Formula, Space group, Case, expt., Theory, Remark, Highest optical phonon frequency at Γ [cm⁻¹]
demicheleite-(I) (BiSI), -, +1.5% uniaxial strain parallel to [010], "BiSI (Pnma): highest zone-centre phonon = 284 cm⁻¹ (film, Raman)", PBE+D3(BJ), without LO-TO splitting, 283
MoSeTe, -, "ultrathin sheet, uniaxial Δa/a0 = +1.5%, with a the shortest lattice vector", -, PBE, without LO-TO splitting, 314
ZrPbO3, "Amm2, no. 38", -1.5% uniaxial strain parallel to [010], -, PBEsol, without LO-TO splitting, 572
Pb3C2Ge, "P3m1, no. 156", -, -, PET-OMAD-S (machine-learned potential), without LO-TO splitting, 541
ordered In0.25Ga0.5Sc0.25N, "P3m1, no. 156", "ε = +1% along [0001], all other strain components zero", -, PBEsol, without LO-TO splitting, 669
TiGe, "F-43m, no. 216", -, -, PBE, without LO-TO splitting, 243
TiSiO4, "C2, no. 5", -, -, MACE-MPA-0 (machine-learned potential), without LO-TO splitting, 1099
Sn5STe4, I4/mmm, -, -, PET-MAD-S 1.6 (machine-learned potential), without LO-TO splitting, 151